DFT results

| Crystal | Space group | Case | Method | Remark | Maximum site-projected spin moment [Bohr magnetons] | experiment |
|---|---|---|---|---|---|---|
| VO2 | Pnma | (010) surface, 3.9 Å film | PBE | - | 0.985 | - |
| Ni₃TeO₆ | R3 | - | r²SCAN+rVV10 | - | 1.643 | ordered moment = 1.93 μB (for Ni, 1.5 K, neutron powder diffraction) |
| MnTe₂(001) | Pa-3 | film thickness 10.1 Å | PBE | - | 3.453 | - |
| K2NiF4-type Sr₂MnO₄(001) | - | film thickness 6.3 Å | AM05 | not the ground state | 2.641 | - |
| K3P | P63/mmc | neutral K vacancy (9-fold site), 24-atom cell | PBE | - | 0.265 | - |
| BiNbO4 | P2/c | Mo substituting for Nb, 1 in 4 | PBE | doubtful | 0.426 | - |
| cubic antiperovskite Ba₃NBi | - | C-for-N substitution (C_N), with 14.3% carbon | PBEsol | doubtful | 0.529 | - |
| TiTa₂NbO₈(010) | Imm2 | film thickness 6.9 Å | PBEsol | doubtful | 0.477 | - |
| VOCl | Pmmn | sheet, 1-layer-thick film | r2SCAN | - | 1.861 | - |
| Cs₃CoF₆ | Fm-3m | - | HSE06 | not the ground state | 3.219 | - |
| Ca₂NH | P-3m1 | C-for-N substitution (C_N), substituted fraction x = 1/9 | PBE | doubtful | 0.532 | - |
| CdCl2-type NiI2 | R-3m | sheet, 1 layer | LDA | not the ground state | 1.165 | - |
| MnAl₂Te₄ | Fmm2 | - | LDA | - | 4.570 | - |
| VGe3 | Pm-3n | neutral H interstitial, 32-atom cell | PBEsol | doubtful: the result may have an error that comes from the set-up or the analysis | 0.877 | - |
| MnFeSSe | Pmm2 | sheet, 1-layer-thick film | HSEsol | doubtful: the cells may be in different spin or electronic states, so their differences needn't come from the stated change | 2.429 | - |
| Li₄CuFeCl₈ | C2/m | - | HSE06 | - | 3.750 | - |
| CsMnI3 | P63/mmc | - | PBEsol | - | 4.340 | ordered moment = 3.7 μB (powder, for Mn, neutron diffraction) |
| Sc₂Y₃AlN₆ | P2/m | neutral Y-site vacancy (V_Y) (site 1 of 2), 24-atom supercell | PBE | - | 0.118 | - |
| reidite (ZrSiO₄) | I4₁/a | Ta-for-Zr substitution (Ta_Zr), substituted fraction x = 1/4 | PBE | doubtful | 0.735 | - |
| tavorite LiHFePO₅ | - | - | PBE | not the ground state | 3.871 | - |
| CeTe₃ | Cmcm | sheet, 1-layer-thick film | PBE+D3(BJ) | - | 0.708 | - |
| MnBi₂Se₂Te₂ | R-3m | sheet, N = 2 layers | PW91 | - | 4.457 | - |
| MgCd3S4 | R3m | Cu substituting for Mg, 1 in 4 | PBE | - | 0.323 | - |
| MnZnTe2 | R3m | (11-20) surface, 8.7 Å film | PBEsol | not the ground state | 4.286 | - |
| RbAuSe | Cmcm | neutral Au-on-Se antisite defect (Au_Se), biaxial ε∥ = +1.6% on (100), 24 atoms/cell | PBEsol | - | 0.165 | - |
| CaCuF₄ | I4/mcm | - | LDA+U | - | 0.753 | - |
| Li₂VAlO₄(100) | Pmmn | film thickness 4.0 Å | r²SCAN+D3(BJ)-ATM | - | 1.445 | - |
| Co5ZnO8 | F-43m | - | PBE+U | - | 2.913 | - |
| AlSb | P3m1 | Pb-for-Al substitution (Pb_Al), substituted fraction x = 1/18 | HSE06 | - | 0.098 | - |
| Na4IrO4 | I4/m | (001) surface, 7.1 Å film | r2SCAN | doubtful | 1.742 | - |
| Ni₂Cu₂N | P4/mmm | - | LDA | - | 0.000 | - |
| YCrO3 | Pnma | (001) surface, 7.8 Å film | PBEsol | not the ground state | 2.234 | - |